{"formula": "Cd3HgZn2Se6", "sg": "P3m1", "case": "-0.75% equibiaxial strain in (0001)", "xc": "Stillinger-Weber (force field)", "energy relative to the unstrained cell [meV/atom]": 1.103, "mean in-plane stress, positive in tension [GPa]": -0.916}
{"formula": "HfZrTi2Ge4Si4", "sg": "C222", "xc": "WC", "density of states within about 0.4 eV of the Fermi level [states/eV per atom]": 0.363}
{"formula": "Rb2Se3", "sg": "Cmc2_1", "case": "uniaxial strain ∥ [010]: -2.25%, transverse dimensions constant", "xc": "vdW-DF-C09", "electron effective mass [electron masses]": 0.52}
{"formula": "TaNbC2", "sg": "P4/mmm", "case": "in the TaNbN2 lattice", "xc": "PBE", "density of states within about 0.2 eV of the Fermi level [states/eV per atom]": 0.320}
{"formula": "SnCuO2", "case": "nanosheet", "xc": "MACE-MPA-0 (machine-learned potential)", "mean in-plane Young's modulus of the sheet [N/m]": 46.64}
{"formula": "Co2NiPt2CuAl6", "sg": "Pmm2", "xc": "PBEsol", "volume [Å³ per atom]": 12.7}
{"formula": "SnGe", "sg": "F-43m", "xc": "MACE-MPA-0 (machine-learned potential)", "volume [Å³ per atom]": 28.5}
{"formula": "SnO2", "sg": "C222_1", "xc": "r2SCAN", "remark": "doubtful: it includes the strain energy of another functional's geometry", "formation energy [eV per atom]": -1.44, "lab value": "SnO2 (rutile, P42/mnm): formation enthalpy = -138.8 kcal/mol"}
{"formula": "HfZrTi2Si8", "sg": "Cm", "xc": "PBE", "lattice constant a [Å]": 7.235, "lattice constant b [Å]": 7.242, "lattice constant c [Å]": 7.320, "density [g/cm³]": 5.274, "mean distance to the nearest neighbour [Å]": 2.538, "β of the conventional cell [°]": 104.3}
{"formula": "Hg4SSe3", "sg": "P3m1", "xc": "PET-MAD-S 1.6 (machine-learned potential)", "shear modulus (Hill average) [GPa]": 14.47, "Young's modulus (Hill average) [GPa]": 39.46, "elastic constant C11 [GPa]": 67.33, "elastic constant C12 [GPa]": 40.79, "elastic constant C13 [GPa]": 33.97, "elastic constant C33 [GPa]": 81.41}
{"formula": "zinc-blende CdTe", "xc": "PBE", "lattice constant a [Å]": 6.621, "density [g/cm³]": 5.492, "mean distance to the nearest neighbour [Å]": 2.867, "lab value": "a = 6.48 Å (β, cubic), density = 5.86 g/cm³ (cubic)"}
{"formula": "low quartz (SiO2)", "xc": "PBE0@PBE", "theoretical smallest direct gap [eV]": 8.744, "lab value": "SiO2 (P42/mnm): optical gap = 8.75 eV (single crystal, 290 K, optical absorption threshold)"}
{"formula": "Sr2CuO3", "sg": "Immm", "case": "+1% equibiaxial strain in (001)", "xc": "PBEsol", "density of states within about 0.2 eV of the Fermi level [states/eV per atom]": 0.116, "energy relative to the unstrained cell [meV/atom]": 1.462, "mean in-plane stress, positive in tension [GPa]": 1.823}
{"formula": "α-cristobalite-like CO2", "xc": "r2SCAN", "elastic constant C44 [GPa]": 208.5, "Poisson's ratio (Hill average)": 0.117, "longitudinal speed of sound in a polycrystal [km/s]": 10.28, "transverse speed of sound in a polycrystal [km/s]": 6.769, "elastic Debye temperature [K]": 1128, "lab value": "CO2 (Pa-3): Poisson's ratio = 0.26 (80 K), longitudinal speed of sound = 2.9 km/s (80 K, sound velocity measurement by Yamashita and Kato), transverse speed of sound = 1.65 km/s (80 K, sound velocity measurement by Yamashita and Kato); CO2 (solid, Pa-3): Debye temperature = 140 K (calorimetric, from low-temperature heat capacity)"}
{"formula": "FeCoNi2", "sg": "F-43m", "xc": "revPBE", "density of states within about 0.2 eV of the Fermi level [states/eV per atom]": 1.125, "mean Fermi velocity [10⁵ m/s]": 2.235, "spin polarisation near the Fermi level [%]": -71.02, "largest spin moment on one atom [μB]": 2.772}
{"formula": "TiTe2", "case": "nanosheet", "xc": "PBEsol", "density of states within about 0.4 eV of the Fermi level [states/eV per atom]": 0.491}
{"formula": "Sb4Se3Te3", "case": "nanosheet, uniaxially strained by +2.25% along a shortest lattice vector", "xc": "PBEsol", "electron affinity [eV]": 4.90}
{"formula": "HfTi3Si4", "sg": "P2_1/m", "xc": "PET-OMat-S (machine-learned potential)", "volume [Å³ per atom]": 15.5}
{"formula": "GaAlAs2", "sg": "Cm", "xc": "AM05", "formation energy [eV per atom]": -0.36}
{"formula": "Ni3Cu3Sn2", "sg": "Pmm2", "case": "+3% [010]/[001] shear strain", "xc": "PBE", "density of states within about 0.2 eV of the Fermi level [states/eV per atom]": 0.539, "energy relative to the unstrained cell [meV/atom]": 1.475, "shear stress [GPa]": 1.169}
{"formula": "orthorhombic CaCl2", "sg": "Pnnm", "case": "+2.4% equibiaxial strain in (010)", "xc": "PBE", "remark": "without LO-TO splitting", "highest zone-center phonon [cm⁻¹]": 237}
{"formula": "cubic SrRuO3", "sg": "Pm-3m", "xc": "r2SCAN", "remark": "not the ground state", "volume [Å³ per atom]": 12.3, "lab value": "SrRuO3 (Pnma): volume = 12.08 Å³/atom (diffraction)"}
{"formula": "SnTe", "sg": "Fm-3m", "case": "on the lattice of GeTe", "xc": "PBEsol", "remark": "without LO-TO splitting", "highest zone-center phonon [cm⁻¹]": 114, "lab value": "unstrained SnTe (rock salt, Fm-3m): zone-centre TO phonon = 3.2 meV (4 K)"}
{"formula": "NbO2F", "sg": "Amm2", "xc": "PBEsol", "volume [Å³ per atom]": 14.9}